According to LDA, a (001) slab of orthorhombic Hf₃TiO₈ (space group #71) (thickness t = 10.0 Å) has a valence band maximum below the vacuum level of 7.14 eV.
According to PBE, a (001) slab of orthorhombic Mn₂Fe₃ (space group #71) (thickness t = 12.5 Å) (remark: doubtful) has a N(E) within ~0.2 eV of EF of 1.400 states/eV per atom, a DOS spin polarization near EF of -20.18 % and a maximum spin magnetic moment on a single atom of 2.314 μ_B.
According to r²SCAN, the (010) surface of Mg2CdZn2Te5 (space group Imm2) (6.7 Å film) has a surface energy per unit area of 0.35 J/m2.
At the r²SCAN level, the (100) surface of InGa2As3 (space group I-4m2) (10.4 Å film) shows a CBM depth below vacuum of 3.97 eV.
At the MEAM (force field) level, a (001) slab of monoclinic Co₅Pt (space group #10) (thickness t = 18.4 Å) shows a surface energy per unit area of 1.75 J/m2.
At the revPBE+SOC level, the (001) surface of Ta (space group Im-3m) (8.3 Å film) shows a N(E) within ~0.2 eV of EF of 0.910 states/eV per atom.
According to PET-OMat-S (machine-learned potential), a (110) slab of cubic Al₂Ru (space group #225) (thickness t = 8.2 Å) has a surface energy per unit area of 1.35 J/m2.
At the SCAN level, tetragonal TiTaAl₆ (space group #123) shows a N(E) within ~0.4 eV of EF of 0.294 states/eV per atom.
At the PW91 level, tetragonal TaWC₂ (space group #123) shows a N(E) within ~0.4 eV of EF of 0.394 states/eV per atom.
According to PBE, a neutral oxygen vacancy (site 1 of 4) in monoclinic AgFeMo₂O₈ (space group #3) (24 atoms per supercell) (remark: not the ground state) has a greatest distance moved by any host atom of 0.557 Å.
At the PET-OMAD-S (machine-learned potential) level, Sn2GeSeTe2 (space group P3m1) shows an E_f of -0.27 eV atom⁻¹.
According to vdW-DF-cx, the (100) surface of TaNbCTe (space group Imm2) (8.0 Å film) (remark: doubtful: it includes the strain energy of another functional's geometry) has a surface energy per unit area of 1.36 J/m2.
At the PW91 level, monoclinic HfI₄ (space group #13) (remark: doubtful: it includes the strain energy of another functional's geometry) shows an E_f of -1.09 eV atom⁻¹. When HfI4 (C2/c) is measured, the formation enthalpy is -493.7 kJ/mol, or -1.023 eV/atom (298.15 K).
According to PET-OMat-S (machine-learned potential), monoclinic Sn₂GeSi₇C₂ (space group #8) has a G_Hill of 45.76 GPa, a Hill-averaged Young's modulus of 116.4 GPa, an ω_max(Γ) of the simulation cell of 650.5 cm⁻¹, a νH of 0.272, a polycrystalline P-wave velocity of 6.112 km s⁻¹ and a speed of sound (shear waves, polycrystal) of 3.420 km s⁻¹.
According to PBEsol, a neutral Si vacancy in WSiC2 (space group R3m) (28-atom cell) has a N(E) within ~0.4 eV of EF of 0.379 states/eV per atom.
At the WC level, the (010) surface of TiNbO4 (space group Cmmm) (13.6 Å film) shows a vacuum work function of 4.49 eV.
At the LDA level, monoclinic HgIn₂Se₄ (space group #5) shows a calculated band gap of 0.42 eV. In experiments on HgIn2Se4 (I-4), the band gap is 1.45 eV.
According to HSE06@PBE, a (110) slab of rock salt LiI (thickness t = 12.8 Å) has a calculated minimum direct band gap of 4.660 eV. As measured, bulk LiI (Fm-3m) has a band gap of 6.0 eV.
According to PBE, a (101̄0) slab of rhombohedral TaAl (space group #166) (thickness t = 4.2 Å) has a calculated band gap of 0.00 eV. Experiment gives bulk TaAl (phase not stated) a band gap of 0 eV (metallic, no gap).
According to MACE-MPA-0+D3(BJ) (machine-learned potential), a neutral Sc vacancy (site 3 of 3) in Sc3InAlN5 (space group Imm2) (30-atom cell, from the pure elements) has a formation energy of 7.98 eV.
According to PBE, tin substituting for manganese in triclinic MnAlO₃ (space group #2) (1/6 substitution) has a cell spin magnetic moment of 5 μ_B and a maximum spin magnetic moment on a single atom of 3.720 μ_B.
At the vdW-DF-C09 level, nitrogen substituting for sulfur (6-fold site) in orthorhombic CsFeS₂ (space group #44) (1/16 substitution) (remark: doubtful: it includes the strain energy of another functional's geometry) shows a ΔE_sub of 1.51 eV.
According to PBEsol, hexagonal CoNi (space group #187) has a N(E) within ~0.4 eV of EF of 1.122 states/eV per atom, a DOS spin polarization near EF of -70.07 % and a maximum spin magnetic moment on a single atom of 1.656 μ_B. When CoNi (Fm-3m) is measured, the ordered moment is 1.8 μB (for Co, neutron diffraction).
At the AM05 level, the (110) surface of LaB6 (space group Pm-3m) (5.8 Å film) (remark: doubtful: it includes the strain energy of another functional's geometry) shows a surface energy per unit area of 3.17 J/m2.